With DFT (r2SCAN), we obtain for Hf4Fe2In5 (P2/m) a d ln μ/d ln V of the magnetic moment μ of 1.84 and a hydrostatic bulk modulus of 98.4 GPa.
Calculations on VRhIrGa (I-4m2) with DFT (r2SCAN) yield a d ln μ/d ln V of the magnetic moment μ of 3.61 and a hydrostatic bulk modulus of 246 GPa.
Calculations on Sr2ZrIrO6 (I4/m) with DFT (r2SCAN) yield a d ln μ/d ln V of the magnetic moment μ of 0.16 and a hydrostatic bulk modulus of 177 GPa.
Calculations on Ti3IrPtIn3 (P-6) with DFT (r2SCAN) yield a d ln μ/d ln V of the magnetic moment μ of 2.59 and a hydrostatic bulk modulus of 140 GPa.
With DFT (r2SCAN), we obtain for Co8Sn (I4/mmm) a d ln μ/d ln V of the magnetic moment μ of 0.42 and a hydrostatic bulk modulus of 181 GPa.
Calculations on ZrCrGe (P-62m) with DFT (r2SCAN) yield a d ln μ/d ln V of the magnetic moment μ of 1.43 and a hydrostatic bulk modulus of 127 GPa.
With DFT (r2SCAN), we obtain for ZrTiAgAu (P4mm) a d ln μ/d ln V of the magnetic moment μ of 3.23 and a hydrostatic bulk modulus of 125 GPa.
With DFT (r2SCAN), we obtain for HfFe4Ni15 (P4/mmm) a d ln μ/d ln V of the magnetic moment μ of 0.51 and a hydrostatic bulk modulus of 207 GPa.
Calculations on TaNi3Pt4 (I4/mmm) with DFT (r2SCAN) yield a d ln μ/d ln V of the magnetic moment μ of 2.40 and a hydrostatic bulk modulus of 237 GPa.
Calculations on Zr2Cu3Zn (P63/mmc) with DFT (r2SCAN) yield a d ln μ/d ln V of the magnetic moment μ of 3.00 and a hydrostatic bulk modulus of 119 GPa.
With r2SCAN+U, we obtain for Mg30ZnFeO32 (P4/mmm) a d ln μ/d ln V of the magnetic moment μ of 0.00 and a hydrostatic bulk modulus of 168 GPa.
Calculations on Mn2Co (Pnma) with DFT (r2SCAN) yield a d ln μ/d ln V of the magnetic moment μ of 0.75 and a hydrostatic bulk modulus of 110 GPa.
Calculations on Ba2Ti2O5 (P4/mmm) with r2SCAN+U yield a d ln μ/d ln V of the magnetic moment μ of 1.92 and a hydrostatic bulk modulus of 125 GPa.
Calculations on Fe2Pd8Sn (C2/m) with DFT (r2SCAN) yield a d ln μ/d ln V of the magnetic moment μ of 0.23 and a hydrostatic bulk modulus of 169 GPa.
Calculations on WMnRhIr (Pmmm) with DFT (r2SCAN) yield a d ln μ/d ln V of the magnetic moment μ of 2.13 and a hydrostatic bulk modulus of 235 GPa.
With DFT (r2SCAN), we obtain for Sc4FeCo (P4/mmm) a d ln μ/d ln V of the magnetic moment μ of 1.52 and a hydrostatic bulk modulus of 67.9 GPa.
With DFT (r2SCAN), we obtain for Ba8SrMg2 (C2/m) a d ln μ/d ln V of the magnetic moment μ of 0.62 and a hydrostatic bulk modulus of 9.6 GPa.
Calculations on YCoRu (Imma) with DFT (r2SCAN) yield a d ln μ/d ln V of the magnetic moment μ of 1.28 and a hydrostatic bulk modulus of 132 GPa.
With DFT (r2SCAN), we obtain for Cu2MnTi3S8 (R-3m) a d ln μ/d ln V of the magnetic moment μ of 0.20 and a hydrostatic bulk modulus of 89.5 GPa.
Calculations on FeIrGa (P-62m) with DFT (r2SCAN) yield a d ln μ/d ln V of the magnetic moment μ of 0.52 and a hydrostatic bulk modulus of 186 GPa.
With DFT (r2SCAN), we obtain for ZrV4W (F-43m) a d ln μ/d ln V of the magnetic moment μ of 10.1 and a hydrostatic bulk modulus of 193 GPa.
Calculations on Y3Zr3CuTe2 (P-62m) with DFT (r2SCAN) yield a d ln μ/d ln V of the magnetic moment μ of 4.46 and a hydrostatic bulk modulus of 78.6 GPa.
Calculations on Sc2Co3Ni (R-3m) with DFT (r2SCAN) yield a d ln μ/d ln V of the magnetic moment μ of 1.14 and a hydrostatic bulk modulus of 139 GPa.
Experimentally, FePd3 (Pm-3m) has a bulk modulus of 183 GPa (atomically ordered cubic (Cu3Au type), high-pressure powder neutron diffraction). With DFT (r2SCAN), we obtain for L12 FePd3 (Pm-3m) a d ln μ/d ln V of the magnetic moment μ of 0.11 and a hydrostatic bulk modulus of 187 GPa.